Simulation summary

crystal & space group & case & functional & remark & formation energy per atom [eV per atom] & lab value \\
\hline
Ag₂CO₃ & P2₁/m & - & DFT-LDA & doubtful: it includes the strain energy of another functional's geometry & -0.9 & formation enthalpy -505.8 kJ/mol (298 K) \\
ScTi3Bi2P2 & P-3m1 & P3m1 order with 2% unlike pairs & hybrid DFT (HSE06) & doubtful: it includes the strain energy of another functional's geometry & -0.9 & - \\
TaPtSSe₃ & P3m1 & - & DFT (PBEsol) & doubtful: it includes the strain energy of another functional's geometry & -0.6 & - \\
CaMnAlIn2 & P4/mmm & - & rMS-RPBEl & not the ground state; doubtful & 0.0 & - \\
tetragonal SrHfO3 & I4/mcm & - & hybrid DFT (HSE06) & - & -3.5 & SrHfO3 (Pnma): formation enthalpy -1784 kJ/mol, or -3.697 eV/atom (298 K, Kubaschewski's thermochemical tables) \\
Zn2SnSSe2 & Imm2 & - & optB88-vdW & - & -0.5 & - \\
PtPdLiGa & P4mm & - & optB86b-vdW & - & -0.6 & - \\
NiTeBr & C2/m & - & r2SCAN+D3(BJ) & - & -0.4 & - \\
Ta3VAu2 & P1 & - & PET-MAD-S 1.6 (machine-learned potential) & - & -0.1 & - \\
CrZr₂NbN₄ & C2/m & - & MACE-MPA-0 (machine-learned potential) & - & -1.2 & - \\
HfMn2Ga5 & I4/mmm & spins ferromagnetic & DFT (r2SCAN) & - & -0.3 & - \\
Ga6P2AsSb3 & P3m1 & - & DFT-LDA & - & -0.2 & - \\
MgAgInTe3 & Cm & - & PBEsol+D3 & doubtful: it includes the strain energy of another functional's geometry & -0.4 & - \\
TiSnSe & P4/nmm & - & PET-OMAD-S (machine-learned potential) & - & -0.6 & - \\
GeIn2S4 & I-4m2 & - & PET-OMAD-S (machine-learned potential) & - & -0.4 & - \\
Ba2LaTaO6 & Pmm2 & - & DFT (PBEsol) & - & -3.1 & - \\
NbTi₂SiC₄ & P3m1 & - & MACE-MPA-0 (machine-learned potential) & - & -0.1 & - \\
SiSe₂ & P3̄m1 & - & PBEsol+D3(BJ) & - & -0.4 & SiSe2 (phase not stated): formation enthalpy -177.6 kJ/mol, or -0.6136 eV/atom (single crystal, 298.15 K, fluorine combustion calorimetry) \\
C10H4Cl2N4Se4 & P21/c & - & DFT-LDA & doubtful: it includes the strain energy of another functional's geometry & 0.1 & - \\
Mo₂SSeTe₂ & P3m1 & - & rev-vdW-DF2 & - & -0.5 & - \\
HfZrS3Se & Cm & - & rev-vdW-DF2 & - & -1.6 & - \\
Sr₂Zn₃Ga₄Si & P4̄m2 & - & WC & doubtful: it includes the strain energy of another functional's geometry & -0.4 & - \\
Sn₃Bi₂Se₆ & P3̄1m & - & LAK & doubtful: it includes the strain energy of another functional's geometry & -0.2 & - \\
BeIn₂SiN₄ & I4̄2m & - & PET-OMat-S (machine-learned potential) & - & -0.4 & - \\
ScBN₂ & P2₁/m & - & HSE06+D3(BJ) & doubtful: it includes the strain energy of another functional's geometry & -0.6 & - \\
CrAu₅ & C2/m & - & SevenNet-0 (machine-learned potential) & doubtful: it relaxed to a cell whose proportions differ from the given one's by over 8% & 0.0 & - \\
Sr₂PbO₄ & I4/mmm & - & BEEF-vdW & - & -2.1 & Sr2PbO4 (Pbam): formation enthalpy -1565 kJ/mol (powder, 298.15 K, isoperibol solution calorimetry in 6M HCl) \\
Mn₂W₃Sn & Cmmm & - & PET-OMat-S (machine-learned potential) & - & 0.3 & - \\
Li₂Al₂SeS₃ & P1 & P1 order with 58% unlike pairs & PET-OMAD-S (machine-learned potential) & - & -1.2 & - \\
Ba₂Ag₃Se₂S₂ & I4/mmm & - & vdW-DF3-opt2 & doubtful: it includes the strain energy of another functional's geometry & -1.0 & - \\
Zr₂NiRu & Pmc2₁ & - & MACE-MPA-0 (machine-learned potential) & - & -0.5 & - \\
Ag₂ZnSiS₂Te₂ & C2 & - & hybrid DFT (HSE06) & - & -0.4 & - \\